Task: estimate the PBEsol result for Al1 Fe1 O3 (R3c) (remark: not the ground state).
Answer: total magnetic moment per atom 1.00 μB per atom
As measured, Al1 Fe1 O3 (orthorhombic, Pna21) has a saturation moment per atom of 0.08 μB (powder, approximate, spontaneous magnetization per Fe).

Task: estimate the PBEsol result for cubic KPbCl3.
Answer: bulk modulus B_0 25 GPa

Task: estimate the PBEsol result for Lu2 O3 (R-3c).
Answer: softest optical mode frequency at q = 0 (negative if unstable) 110.8 1/cm, average ε_∞ 4.347, static refractive index n(0) averaged over directions 2.085 and n_e − n_o -0.065
When Lu2 O3 (Ia-3) is measured, the electronic permittivity is 4 and the refractive index is 1.9349 (single crystal, at 589.3 nm, small-prism refractometry).

Task: estimate the optB88-vdW result for O4 Si1 Sn1 (I-4).
Answer: G_VRH 10.10 GPa, Young's modulus (Voigt–Reuss–Hill average) 26.84 GPa, elastic stiffness coefficient c11 46.10 GPa, elastic stiffness coefficient c12 5.39 GPa and elastic stiffness coefficient c13 25.59 GPa

Task: estimate the PBE result for Cu2 O8 S1 Se1 (Amm2) (biaxially strained by -3% in the (001) plane, cell otherwise fixed).
Answer: total magnetic moment per atom 0.17 μB per atom

Task: estimate the r2SCAN result for Al1 As1 Ga1 Sb1 (P3m1) (+1.6% equibiaxial strain in (0001)).
Answer: volume per atom 26.5 Å^3/atom

Q: What does PBEsol give for Ag1 Cr1 S2 (C2/m)?
A: The enthalpy of formation is -0.49 eV/atom.

Task: estimate the LDA result for Al4 As3 Sb1 (P-43m) (+1.5% equibiaxial strain in (001)).
Answer: calculated direct band gap 0.504 eV